{"compound": "Ca3AlN3", "space_group": "P21/c", "system": "(001) surface, ending in Ca over N", "method": "r²SCAN", "E_CBM − E_SS (lowest unoccupied surface state) [eV]": 1.80, "tensile surface stress τ averaged over in-plane directions [N/m]": 2.0}
{"compound": "BiO(IO3)", "space_group": "Pca2_1, #29", "lab value": "volume 14.96 Å³/atom (296 K, diffraction)", "method": "r2SCAN+rVV10", "cell volume per atom [A^3/atom]": 15}
{"compound": "Ba2ZnSe3(1 0 0) surface", "space_group": "Pnma, #62", "system": "terminated by a half layer of Ba, with Se beneath", "method": "r2SCAN+rVV10", "calculated surface band gap [eV]": 1.99}
{"compound": "Na3BP2", "space_group": "P2_1/c, #14", "system": "O on the P site, crystallographic site 4e at (0.0, 0.72, 0.36), synthesis conditions most favoring the defect", "method": "r2SCAN with HSE06 band edges", "E_form at the VBM (q = +1) [eV]": -0.53, "E_form at the VBM (q = -1) [eV]": 3.64}
{"compound": "Tm3Os(1 0 0) surface", "space_group": "Pnma, #62", "system": "terminated by 2 Tm, with Os beneath", "method": "r²SCAN", "tensile surface stress τ averaged over in-plane directions [N/m]": 1.1}
{"compound": "Li3SbO4", "space_group": "P2/c, #13", "system": "O monovacancy, 4g position, fractional coordinates 0.26, 0.14, 0.02, growth environment where the defect forms most readily", "method": "r2SCAN with HSE06 band edges", "remark": "further charges may be stable", "formation energy with the Fermi level at midgap [eV]": 0.94}
{"compound": "Pu3Si2(1 0 0) surface", "space_group": "P2_1/c, #14", "system": "Si-terminated, with Pu beneath", "method": "r²SCAN", "outward shift δz of outer Si atoms with respect to mid-slab [angstrom]": -0.11}
{"compound": "GdTl3", "space_group": "Pm-3m", "system": "(110) surface, ending in 2 Tl over GdTl and, on the other side, ending in GdTl over 2 Tl", "method": "r²SCAN", "average surface formation energy [J/m²]": 0.72, "mean surface stress (f_xx + f_yy)/2 (tension positive) [N/m]": 0.9}
{"compound": "alpha-Al2O3", "space_group": "R-3c", "system": "Si on Al's site next to interstitial H", "method": "r²SCAN", "remark": "Si_Al–H_i(-2) has rearranged away from the named sites", "(-/2-) charge transition level above the VBM [eV]": 6.02}
{"compound": "C12H10N2O4SZn(0 1 0) surface", "space_group": "C2/c, #15", "system": "terminated by 2 O, with S, 2 O, a half layer of H, Zn, C2H2, C2N2 and C4H2 beneath, from the bulk band edges", "method": "HSE", "conduction band minimum below the vacuum level [eV]": 6.0}
{"compound": "Ca2HfO4(1 1 0) surface", "space_group": "Pbam, #55", "system": "Ca-terminated, with O beneath, from the bulk band edges", "method": "HSE", "conduction band minimum below the vacuum level [eV]": -0.4}
{"compound": "InGaZnO4", "space_group": "P2/m, #10", "system": "vacancy–Si defect pair (V_{Zn}–Si_{Ga}), alloy in an ordered configuration", "method": "HSE", "association energy for E_F = E_v + E_g/2 (isolated defects minus complex) [eV]": 0.92, "association energy for n-type limit, E_F = E_c (isolated defects minus complex) [eV]": 0.92}